First-principles data

formula; symmetry; case; theory; remark; result; lab value
molybdenum diphosphide (MoP₂); C2/m; -; SCAN; -; average DOS within approximately ±0.2 eV of the Fermi level 0.214 states/eV per atom; -
1T-titanium diselenide; -; under uniaxial strain of +2.4% in the [112̄0] direction; vdW-DF3-opt2; -; "average DOS within approximately ±0.2 eV of the Fermi level 0.310 states/eV per atom; mean carrier speed at the Fermi energy 3.393 10⁵ m/s; ΔE vs. the undeformed cell 4.022 meV per atom; tension-positive uniaxial stress 2.507 GPa"; -
Ga₂MnV; F4̄3m; -; r2SCAN; doubtful: a missing or small moment may come from starting with too little spin, or none; average DOS within approximately ±0.2 eV of the Fermi level 0.142 states/eV per atom; -
C11b AlCr₂; -; biaxially strained by +1.6% in the (110) plane; HSE06; -; "average DOS within approximately ±0.2 eV of the Fermi level 0.459 states/eV per atom; mean carrier speed at the Fermi energy 4.966 10⁵ m/s; ΔE vs. the undeformed cell 8.216 meV per atom; direction-averaged in-plane stress σip (positive for tension) 6.480 GPa"; -
CoSc₃; P6₃/mmc; in the Sc₃Sn lattice; r2SCAN; doubtful: the cells may be in different spin or electronic states, so their differences needn't come from the stated change; average DOS within approximately ±0.2 eV of the Fermi level 1.184 states/eV per atom; -
TiSn; P63/mmc; -; PBEsol; -; "average DOS within approximately ±0.2 eV of the Fermi level 0.731 states/eV per atom; mean carrier speed at the Fermi energy 2.716 10⁵ m/s"; -
PdRuSc₂; Fm3̄m; -; HSE06; -; "average DOS within approximately ±0.2 eV of the Fermi level 0.258 states/eV per atom; mean carrier speed at the Fermi energy 6.042 10⁵ m/s"; -
Fe₃W; Pm3̄m; -; HSE06; doubtful: the cell isn't fully relaxed; "average DOS within approximately ±0.2 eV of the Fermi level 0.677 states/eV per atom; near-EF spin polarization 24.73 %; maximum local spin moment 3.138 Bohr magnetons"; -
Pd₂Si₃; P6₃/mmc; under uniaxial strain of -1.2% in the [0001] direction; MVS; -; average DOS within approximately ±0.2 eV of the Fermi level 0.242 states/eV per atom; -
ZrCu2Ga; P63/mmc; -; r2SCAN+SOC; -; average DOS within approximately ±0.2 eV of the Fermi level 0.420 states/eV per atom; -
ordered InAs₀.₂₅P₀.₇₅; Pm3̄m; under uniaxial strain of +1% in the [110] direction; PBEsol; -; "average DOS within approximately ±0.2 eV of the Fermi level 0.572 states/eV per atom; ΔE vs. the undeformed cell 0.456 meV per atom; tension-positive uniaxial stress 0.733 GPa"; -
Co₂MnPt; P4/mmm; -; HSE06; -; "average DOS within approximately ±0.2 eV of the Fermi level 0.288 states/eV per atom; near-EF spin polarization -46.64 %; maximum local spin moment 4.159 Bohr magnetons"; -
ScSnTe; P4/nmm; at 1 GPa; PBEsol+SOC; -; average DOS within approximately ±0.2 eV of the Fermi level 0.507 states/eV per atom; -
Mo₄NbW; Cmm2; -; HSE12; -; average DOS within approximately ±0.2 eV of the Fermi level 0.379 states/eV per atom; -
TiPt2Ga; P63/mmc; -; rev-vdW-DF2; -; average DOS within approximately ±0.2 eV of the Fermi level 0.553 states/eV per atom; -
Ge₂Y₃; R3̄m; -; r2SCAN+D3(BJ); -; average DOS within approximately ±0.2 eV of the Fermi level 1.010 states/eV per atom; -
FeNiP; P-62m; +3.6% shear strain between [11-20] and [0001]; MS0; -; "average DOS within approximately ±0.2 eV of the Fermi level 0.381 states/eV per atom; near-EF spin polarization 12.16 %; maximum local spin moment 1.871 Bohr magnetons"; -
HfK₂NbO₆; Fm3̄m; -; HSE12s; -; average DOS within approximately ±0.2 eV of the Fermi level 0.467 states/eV per atom; -
BaGaPdSr; R3m; pressurized to 4 GPa; r2SCAN; -; "average DOS within approximately ±0.2 eV of the Fermi level 1.007 states/eV per atom; mean carrier speed at the Fermi energy 3.084 10⁵ m/s"; -
A15 V3Ga; Pm-3n; -; optB88-vdW; -; average DOS within approximately ±0.2 eV of the Fermi level 1.851 states/eV per atom; -
AsP₂SeY₄; P2/m; -; HSE06; -; "average DOS within approximately ±0.2 eV of the Fermi level 0.197 states/eV per atom; shear modulus (VRH average) 61.12 GPa; E_Hill 148.7 GPa; polycrystalline Poisson's ratio ν (Hill average) 0.217; polycrystalline longitudinal elastic wave velocity vl 5.768 km s⁻¹; transverse sound velocity vt of the polycrystalline aggregate 3.469 km s⁻¹"; -
L12 MnPt3; Pm-3m; +2% biaxial strain in the (111) plane; PBEsol; -; "average DOS within approximately ±0.2 eV of the Fermi level 0.828 states/eV per atom; mean carrier speed at the Fermi energy 3.959 10⁵ m/s; near-EF spin polarization 27.38 %; maximum local spin moment 3.812 Bohr magnetons; ΔE vs. the undeformed cell 14.94 meV per atom; direction-averaged in-plane stress σip (positive for tension) 7.832 GPa"; unstrained MnPt3 (Pm-3m): ordered moment 3.6 μB (for Mn)
ordered PtSi₀.₂₅Ge₀.₇₅; Pmm2; in the Sn₄SiGe₃ lattice; HSE06; -; average DOS within approximately ±0.2 eV of the Fermi level 0.535 states/eV per atom; -
IrPt₃; I4/mmm; -; HSE06; -; "average DOS within approximately ±0.2 eV of the Fermi level 0.909 states/eV per atom; mean carrier speed at the Fermi energy 4.462 10⁵ m/s"; -